When orthorhombic MgK₂O₂ in Immm (lattice fixed to that of K₂PdO₂) is calculated with DFT-PBEsol (remark: doubtful), the average high-frequency dielectric constant is 3.698 and the directionally averaged long-wavelength refractive index is 1.923.

We ran DFT-PBEsol on orthorhombic TaScBa₂O₆ in Pmm2 ((010) biaxial strain, ε = -1%) (remark: doubtful) and found that its average high-frequency dielectric constant is 5.169 and its directionally averaged long-wavelength refractive index is 2.273.

When tetragonal InSc₂YN₄ in I4̄m2 ((001) biaxial strain, ε = +1%) is calculated with DFT-PBE (remark: doubtful), the average high-frequency dielectric constant is 10.47 and the directionally averaged long-wavelength refractive index is 3.236.

When cubic ordered Al₀.₇₅In₀.₂₅As in P4̄3m (+1% [110] uniaxial strain, lateral dimensions fixed) is calculated with DFT-PBE (remark: doubtful), the average high-frequency dielectric constant is 10.98 and the directionally averaged long-wavelength refractive index is 3.314.

When orthorhombic ordered AlP₀.₈As₀.₂ in Imm2 is calculated with DFT-PBEsol (remark: doubtful), the average high-frequency dielectric constant is 8.572 and the directionally averaged long-wavelength refractive index is 2.928.

We ran DFT-r2SCAN on β-Si3N4 in P63/m (started as P63) and found that its average high-frequency dielectric constant is 4.013. Experiment gives it an electronic permittivity of 4.

When orthorhombic B₄PAs₂Sb in Pmm2 is calculated with DFT-PBE (remark: doubtful), the average high-frequency dielectric constant is 10.35 and the directionally averaged long-wavelength refractive index is 3.217.

We ran DFT (LDA) on Cd3ZnS4 in P-43m (remark: doubtful) and found that its average high-frequency dielectric constant is 6.531.

When rhombohedral ZnK₄P₂ in R3̄m is calculated with DFT-r2SCAN, the average high-frequency dielectric constant is 4.246.

We ran PBE+D3(BJ) on magnesium oxide (MgO) (-2.4% [111] uniaxial strain, lateral dimensions fixed) and found that its average high-frequency dielectric constant is 3.129, its directionally averaged long-wavelength refractive index is 1.769 and its double refraction (n_e − n_o) is -0.009. Experimentally, unstrained MgO (Fm-3m) has a refractive index of 1.735 (at 589 nm). Experimentally, unstrained MgO (cubic, Fm-3m) has an electronic permittivity of 2.964.

When rhombohedral CaPbF₄ in R3̄m is calculated with PW91, the average high-frequency dielectric constant is 2.818, the directionally averaged long-wavelength refractive index is 1.679 and the double refraction (n_e − n_o) is -0.003.

When rhombohedral barium titanate (-2% [0001] uniaxial strain) is calculated with DFT-PBE, the average high-frequency dielectric constant is 5.697, the directionally averaged long-wavelength refractive index is 2.387 and the double refraction (n_e − n_o) is -0.140. When unstrained BaTiO3 (P4mm) is measured, the electronic permittivity is 5.4 and the size of the birefringence is 0.064 (single crystal, at 600 nm). When unstrained BaTiO3 (perovskite) is measured, the refractive index is 2.4 (optical).